* FeSb in P63/mmc: DFT (PBE) lattice constant a 4.016 Å, lattice constant c 5.009 Å, density 8.431 g/cm³, mean distance to the nearest neighbour 2.570 Å, shortest distance between two atoms 2.504 Å; vs measured: a = 4.06, c = 5.13 Å (NiAs type), density 8.05 g/cm³ (hexagonal, X-ray diffraction)
* (11-20) trigonal GeSiCSn surface in P3m1, film thickness 3.7 Å: DFT (PBEsol) ionization energy 4.82 eV
* SnSiO4 in I41/amd: DFT (PBE) formation energy -2.06 eV per atom
* (11-20) trigonal Si3Ge2Sn surface in P3m1, 4.1 Å slab, dangling bonds saturated with H: RPBE calculated smallest direct gap 2.190 eV
* rhombohedral CsCaH3 in R-3m, neutral Cs vacancy defect, (111) biaxial strain ε = -1% (indexed on the ordered crystal's axes), 45 atoms per cell, elemental reference states: revTPSS (remark: doubtful: it includes the strain energy of another functional's geometry) formation energy 3.91 eV
* Sr3SnTi2O9 in Cmmm: DFT (PBEsol) volume 12.4 Å³ per atom
* rutile MgF2: DFT (PBE) mean electronic relative permittivity 2.003, long-wavelength refractive index (mean over directions) 1.415, birefringence (extraordinary less ordinary index) 0.014; vs measured: electronic permittivity 1.91 (rutile), refractive index 1.378 (at 1000 nm, Kodak Irtran 1), size of the birefringence 0.012 (single crystal, green light, optically positive)
* zinc-blende SiC: DFT (PBE) bulk modulus 213 GPa; vs measured: bulk modulus 225 GPa (zinc blende (3C, beta), quoted earlier experiment)
* trigonal La2Y2Lu2O9 in P3m1, F-for-O substitution (next to 3 La and 1 Lu), 1 in every 27 substituted: r2SCAN meta-GGA calculated widest gap near the Fermi level 2.688 eV, calculated gap between filled and empty levels 0.801 eV
* triclinic ordered In0.5Ga0.5Sb in P1, As-for-Sb substitution (next to 2 Ga and 2 In), 1 in every 18 substituted: DFT (PBEsol) substitution energy -0.20 eV
* orthorhombic Li2Sr2CTe in Pmn2_1, neutral Te self-interstitial, vs. pure elements, 24 atoms/cell: PET-OMat-S+D3(BJ) (machine-learned potential) formation energy -0.58 eV
* tetragonal TiNiSi in P4/nmm: MACE-MPA-0 (machine-learned potential) bulk modulus 161 GPa